crystal; symmetry; system; theory; result; experimental value
TaV2SbO10; P21/c; start: r²SCAN; G0W0@r2SCAN; "least direct gap by G0W0 from r2SCAN 4.60 eV; excess of the least direct gap over the band gap by G0W0 from r2SCAN 0.00 eV"; -
YFeO3 (yttrium orthoferrite); P63/mmc; -; r2SCAN+U; "largest atomic moment 3.87 μB; magnetisation 0.00 T; lead of parallel spins over the best other order -147 meV per magnetic atom"; YFeO3 (orthoferrite (perovskite), Pnma): saturation magnetisation = 0.0106 T (298 K, weak net moment of canted antiferromagnet)
K3Au3Sb2; R-3m; -; r2SCAN+rVV10; volume 29 Å³ per atom; volume = 29.83 Å³/atom (diffraction)
3C-silicon carbide; F-43m; -; r2SCAN+rVV10; "density 3.23 g/cm³; energy above competing phases -324 meV/atom; cohesive energy 6.59 eV/atom"; density = 3.17 g/cm³ (β, fcc), cohesive energy = 1185 kJ/mol (zinc blende)
K2GeF6 (potassium fluorogermanate); P63mc; -; an estimate of Eu²⁺'s light (r2SCAN+U ΔSCF and a learned potential's force constants); estimated width of Eu²⁺'s emission band at 300 K 234 meV; -
ThOS; P4/nmm; (001) surface; r2SCAN; surface energy 0.6 J/m²; -
m-HfO2 with 2 C and 2 F added and 2 O removed (configuration 107613); -; -; our DFT code (PBEsol); energy from the start -0.32 eV; -
Ba2Cu3TaO6; P63/mcm; -; r2SCAN; energy of formation -2.2 eV per atom; -
PbF4; I4/mmm; -; optB86b-vdW; computed least direct gap 2.10 eV; -
AgTa3O8; C2/c; -; r2SCAN; volume 12 Å³ per atom; -
GaAs containing 10^18.8 Be atoms/cm³, grown at 800 °C and anion richness 1 (0 = anion-poor, 1 = anion-rich); -; -; VASP (PBEsol with hybrid band edges); "log10 of the holes per cm³ 18.74; supersaturation -0.434 eV"; -
B-segregated Σ3(111) GB in Mo; -; -; VASP (PBEsol); "work of separation 5.03 J/m²; segregation energy -2.72 eV per solute; embrittling potency -0.891 eV per solute; segregation energy of the least bound solute -2.72 eV"; -
20 µm of 3C-BN, doped to 4e15 cm⁻³; -; -; PBE bands corrected to HSE06 with PBE electron-phonon scattering, in an energy-diffusion equation; field at which electrons ionise 10⁴ times per cm 7.37 MV/cm; -
Si: silicon with 1 C and 2 Si added, in charge state +2, structure a974c4; -; -; r2SCAN; energy from the start -0.55 eV; -
Cs2PbB6O12; R-3c; -; r2SCAN+rVV10; energy of formation -2.4 eV per atom; -
ordered Mg0.5Cd0.5F2; P2/c; -; GW (G0W0@r2SCAN); computed band gap 8.4 eV; -
L21 Co2VSn; -; -; r2SCAN; volume 13 Å³ per atom; volume = 13.46 Å³/atom (diffraction)
ordered Ba0.5Sr0.5ZrO3; Fm-3m; -; r2SCAN+rVV10; energy of formation -3.6 eV per atom; -
Cs3MgICl4; I4/mcm; -; a fit to the RPA's screening (on r2SCAN's bands); inverse range of the screening 1.20 Å⁻¹; -
GdPdP; P63/mmc; -; r2SCAN; energy of formation -1.4 eV per atom; -
Sr2PdAu; P21/m; -; r2SCAN; volume 28 Å³ per atom; -
CuI–CuBr alloy (20% CuBr) doped with Zn to 10^15 cm⁻³ and grown at 200 °C at anion share 0.92; -; -; HSE (33% exact exchange) defect energies in mass action; log10 of the holes per cm³ 20.30; -
MgSeO3; R-3; -; rev-vdW-DF2; energy of formation -1.7 eV per atom; MgSeO3 (phase not stated): formation enthalpy = -899.75 kJ/mol (298 K)
LiBeP; P4/nmm; -; TASK; computed excess of the least direct gap over the band gap in TASK 0.45 eV; -
YNi2B2C; I4/mmm; -; r2SCAN; volume 11 Å³ per atom; -
Ag10HgSb; C2; -; PBEsol; net moment 0.0 μB per atom; -
ZnF2; P-3m1; -; HSE06; computed band gap 6.5 eV; ZnF2 (P42/mnm): band gap = 7.0 eV
MoSe2 containing 10^20.6 Nb atoms/cm³, grown at 1025 °C and anion richness 1 (0 = anion-poor, 1 = anion-rich); -; -; VASP (PBEsol with hybrid band edges); "log10 of the holes per cm³ 20.60; log10 of the solubility per cm³ 20.42; supersaturation 0.171 eV"; -
SiO2 with ATO topology at 370 K and 4 bar; -; -; PBE-D3(BJ); energy above the quartz form 8.5 kJ/mol per T; -
TlLuS2; R-3m; -; the study of doping limits (r2SCAN+rVV10, against HSE06's band edges); "p-type doping limit above the valence-band top -1.05 eV; n-type doping limit below the conduction-band bottom 0.44 eV"; -
KLiSiF6; P63mc; -; r2SCAN; "density 2.71 g/cm³; cohesive energy 4.74 eV/atom"; -
LaIr2SiAs; P4/nmm; -; r2SCAN; volume 18 Å³ per atom; -